Compound	Space group	Case	Theory	Volume [Å³ per atom]	expt.
titanium monosilicide (TiSi)	P21/m	-	PBEsol	14.5	-
InGa3NSb3	P3m1	-	HISS	25.3	-
L12 Mn3Ge	Pm-3m	+2% biaxial strain parallel to (001)	PBEsol	11.7	-
post-perovskite magnesium metagermanate	Cmcm	+1% biaxial strain parallel to (100)	PBEsol	9.3	unstrained MgGeO3 (C2/c): volume = 10.88 Å³/atom (293 K, diffraction)
ZnPd2Zr	I4/mmm	-	HSE06	16.1	-
CuNb2C	R-3m	-	r²SCAN	13.9	-
ordered SrGa1.5Al0.5	P-6m2	-	HISS	26.4	-
FeAl2Si	P63/mmc	-	r²SCAN-L	13.1	-
MgGa2Te4	P-42m	-	LDA	30.2	-
BeRbBr2Cl	Cmc21	-	r²SCAN-L	29.0	-
NbTiN	P4/nmm	-	BEEF-vdW	12.9	-
GaIn3P2Sb2	C2	+2% biaxial strain parallel to (100)	MACE-MPA-0 (machine-learned potential)	29.6	-
Be4CsAs3	P4/mmm	-	r²SCAN	18.9	-
Ga2Al3P2As3	R3m	-	PBEsol	21.8	-
silicon telluride (Si2Te3)	R-3m	-	rVV10	27.2	-
LaSrPSe	R3m	-0.8% biaxial strain parallel to (0001)	vdW-DF2	31.2	-